AgAt (F-43m)
functional: r²SCAN+rVV10
V/N: 37.5 Å^3/atom

AlV<sub>3</sub>Zr<sub>2</sub> (P6<sub>3</sub>/mmc, #194)
functional: r2SCAN
largest local moment: 1.45 μ_B
magnetisation μ<sub>0M</sub>: 0.10 T
abs(P(E<sub>F</sub>)): 7 %
min(E<sub>non</sub>-FM) − E<sub>FM</sub>: -9 meV per magnetic atom

WSi<sub>2</sub>O<sub>7</sub> (Pa-3, #205)
functional: r2SCAN
B<sub>0</sub>: 145 GPa

MnFeO2 (I-42d)
functional: r²SCAN+U
theoretical density: 4.64 g/cc
E<sub>compound</sub> − E<sub>competing</sub> phases: 58 meV/atom

Cd<sub>4</sub>HgMg<sub>4</sub>S<sub>9</sub> (P3m1, #156)
functional: r2SCAN
magnetization M: 0.00 μB/atom

CuO (Pbam, #55)
functional: harmonic phonons (r²SCAN+U, with PBEsol+U's Born charges)
lowest optical phonon frequency at Γ from r2SCAN+U (negative if imaginary): -4 1/cm
ω<sub>max</sub>(Γ) (r2SCAN+U, no LO-TO splitting): 656 1/cm
lowest phonon frequency at cell-doubling wave vectors (r2SCAN+U, negative if imaginary): -3 1/cm
highest r2SCAN+U phonon frequency: 660 1/cm
experimental value: CuO (monoclinic tenorite, C2/c): highest zone-centre phonon 633.5 cm⁻¹ (powder, in situ Raman)

Y3N2F2 (Cmcm)
functional: r²SCAN+D4
formation enthalpy: -2.61 eV atom⁻¹

GeOsS (P2<sub>1</sub>2<sub>1</sub>2<sub>1</sub>, #19)
functional: r²SCAN+rVV10
theoretical density: 10.23 g/cc
E<sub>compound</sub> − E<sub>competing</sub> phases: 17 meV/atom
cohesive energy: 5.56 eV atom⁻¹